Calculated properties

Within r2SCAN, BrClILa (P-1) (superlattice, 2/2 stacking) is found to have a mean atomic volume of 32.4 Å³/atom. ordered Ru2Si0.5Ge0.5 (Pmc21) (superlattice, 1/1 stacking) was studied in LDA, where its electronic DOS in a window of about ±0.4 eV centered on the Fermi energy equals 0.851 states/eV per atom. A sheet of Sb2S2Te was studied in HSE06+D3, where its lattice constant a equals 3.994 Å, its avg. NN distance r_NN equals 2.756 Å and its separation of the outermost nuclei along the surface normal equals 6.875 Å. Hf4Ni (I4/mmm) was studied in PET-OMat-S (machine-learned potential), where its G_Hill equals 41.95 GPa, its VRH Young's modulus equals 111.2 GPa, its C11 equals 173.8 GPa, its C12 equals 63.27 GPa, its C13 equals 90.56 GPa and its C33 equals 121.1 GPa. AcHFI (R3m) was studied in rVV10, where its enthalpy of formation equals -2.32 eV atom⁻¹. Within LDA, a 2D form of ordered InSe0.5S0.5 (2L, parallel, top-layer S over bottom-layer Se) is found to have a bilayer binding energy of 0.067 J/m². Within PBEsol, AgCuPd3Sb (Pmmm) (superlattice, 1/1 stacking) is found to have a computed band-gap energy of 0.00 eV. C2CrMoNbTa (P3m1) (superlattice, 1/1 stacking) was studied in PET-OMat-S (machine-learned potential), where its bulk modulus B_0 equals 228 GPa. Within SOGGA, Ba2BiH2Mg2Sb (P21/m) (superlattice, 2/2 stacking) is found to have a mean atomic volume of 24.4 Å³/atom. AsGeSe (C2/m) was studied in r2SCAN+D3(BJ), where its mean atomic volume equals 24.8 Å³/atom. When AsGeSe (Pnna) is measured, the volume is 24.94 Å³/atom (diffraction). Within PBEsol, CaMgCu2 (P4/mmm) is found to have an enthalpy of formation of -0.02 eV atom⁻¹. A 2D form of BSe (2L, parallel orientation, Se eclipsing Se) was studied in rVV10, where its EA equals 3.27 eV. Within HSE06, AlCu (Pm-3m) (remark: doubtful: it includes the strain energy of another functional's geometry) is found to have an enthalpy of formation of -0.14 eV atom⁻¹. Experimentally, AlCu (C2/m) has a formation enthalpy of -9.8 kcal/mol (298 K). Within LDA, ordered Ba0.5Sr0.5NiZnGe2 (C222) is found to have an electronic DOS in a window of about ±0.4 eV centered on the Fermi energy of 0.503 states/eV per atom. CsO2Sc (R-3m) was studied in PBEsol+U, where its m_h* (harmonic average over directions) equals 0.972 mₑ, its G_Hill equals 57.84 GPa, its VRH Young's modulus equals 146.1 GPa, its C11 equals 222.7 GPa, its C12 equals 67.73 GPa and its C13 equals 35.11 GPa. hexagonal Gd2O3 (P-3m1) was studied in MACE-MPA-0 (machine-learned potential), where its enthalpy of formation equals -3.59 eV atom⁻¹. As measured, Gd2O3 (phase not stated) has a formation enthalpy of -1816 kJ/mol (from heat of combustion of Gd metal, per Gd atom). cubic Laves phase Co2Ti was studied in HSE06, where its computed band-gap energy equals 0.00 eV. ordered Si0.5Sn0.25Ge0.25 (P-4m2) (superlattice, 3/3 stacking) was studied in MACE-MPA-0 (machine-learned potential), where its Debye temperature from elastic wave velocities equals 308.2 K. Within PBEsol, ordered MgAgAs0.5P0.5 (P4/nmm) (superlattice, 2/2 stacking) is found to have a C44 of 33.46 GPa, a VRH Poisson's ratio of 0.331, a longitudinal acoustic velocity (polycrystalline average) of 4.652 km s⁻¹, a transverse wave speed c_T in a polycrystalline solid of 2.339 km s⁻¹ and a Debye temperature from elastic wave velocities of 298.2 K. TiPdNiAl (F-43m) was studied in r2SCAN+rVV10, where its computed band-gap energy equals 0.00 eV. Within r2SCAN+D3(BJ)-ATM, GaTiZn (P63/mmc) is found to have an enthalpy of formation of -0.40 eV atom⁻¹. AuB4Mg (P6/mmm) (superlattice, 2/2 stacking) was studied in r2SCAN, where its ρ equals 7.243 g/cm³, its avg. NN distance r_NN equals 2.022 Å, its lattice constant a equals 3.053 Å, its c-axis length equals 15.02 Å, its mean interatomic distance between magnesium and its 12 nearest neighbouring atoms equals 2.462 Å and its mean interatomic distance between gold and its 12 nearest neighbouring atoms equals 2.694 Å. Within r2SCAN, CaLaSe2 (P4/mmm) is found to have a mean atomic volume of 27.5 Å³/atom. Within HSE06, ordered Mo3Mg0.5Cd0.5 (Pm-3) (superlattice, 1/1 stacking) is found to have a computed band-gap energy of 0.00 eV. Hf2Zr2CuZnGa2 (R-3m) (2 + 2 superlattice) was studied in r2SCAN, where its mean atomic volume equals 17.9 Å³/atom. Within PBEsol, NiAs-type ScTe (P63/mmc) is found to have an electronic DOS in a window of about ±0.4 eV centered on the Fermi energy of 0.784 states/eV per atom. Sb3TeS (P2/m) (1 + 1 superlattice) was studied in r2SCAN, where its enthalpy of formation equals -0.06 eV atom⁻¹. Within r2SCAN, Pt2Co (I4/mmm) is found to have an electronic DOS in a window of about ±0.4 eV centered on the Fermi energy of 0.762 states/eV per atom, a near-E_F spin polarization of -48.05 %, a maximum site-projected spin moment of 2.249 Bohr magnetons and an orbital contribution to the magnetic moment of the most magnetic element of 0.069 Bohr magnetons. Mo2Ta (Fd-3m) was studied in PBEsol, where its lattice constant a equals 7.362 Å, its ρ equals 12.41 g/cm³, its avg. NN distance r_NN equals 2.753 Å and its mean interatomic distance between molybdenum and its 6 nearest neighbouring atoms equals 2.603 Å. Se2W (R-3m) was studied in r2SCAN+rVV10, where its ρ equals 9.250 g/cm³, its avg. NN distance r_NN equals 2.549 Å, its lattice constant a equals 3.299 Å, its c-axis length equals 19.53 Å and its mean interatomic distance between tungsten and its 6 nearest neighbouring atoms equals 2.549 Å. Experimentally, Se2W (P63/mmc) has a density of 9.2 g/cm³. Within HSE06, NiPtAl4 (P4/mmm) (1 + 1 superlattice) is found to have a mean atomic volume of 16.0 Å³/atom. TaNbCo8Cu2 (P-4m2) (1 + 1 superlattice) was studied in OFR2 (remark: doubtful: it includes the strain energy of another functional's geometry), where its enthalpy of formation equals -0.05 eV atom⁻¹.